tetragonal VHoO₄ [I4₁/a, No. 88] | r2SCAN | εs: 15 [observed: VHoO4 (I41/amd): static permittivity = 13.3 (polycrystal, microwave dielectric measurement)]
monoclinic Be₃Li₂K₂F₁₀ [P2/c, No. 13] | r2SCAN+rVV10 | εs: 6
CsRhS2 [R-3m] | r2SCAN | εs: 12
monoclinic BiNaS₂ [C2/c, No. 15] | r2SCAN | εs: 38
orthorhombic CaLiN [Pnma, No. 62] | r2SCAN+rVV10 | εs: 12
orthorhombic VZnLiO₄ [Cmcm, No. 63] | r2SCAN | εs: 12 [observed: VZnLiO4 (R-3): static permittivity = 7.6 (microwave dielectric measurement)]
tetragonal SnBaNa₂S₄ [I4̄2d, No. 122] | r2SCAN | εs: 11
Ta3O6N [Cc] | r2SCAN | εs: 54
tetragonal Be₄KAs₃ [P4/mmm, No. 123] | r2SCAN | εs: 15
rhombohedral Pt₂KS₃ [R3̄m, No. 166] | r2SCAN | εs: 11
monoclinic NbScCa₂O₆ [C2/m, No. 12] | r2SCAN | εs: 59
orthorhombic KPH₂ [Imm2, No. 44] | r2SCAN | εs: 6
La17Sc15O48 [P-1] | r2SCAN | εs: 31
trigonal Ti₂LiNa₃O₆ [P3₁12, No. 151] | HSE06 | εs: 27
monoclinic GaCsO₂ [Cm, No. 8] | r2SCAN | εs: 7
monoclinic Y₅As₂O₁₀N₃ [C2/m, No. 12] | r2SCAN+rVV10 | εs: 13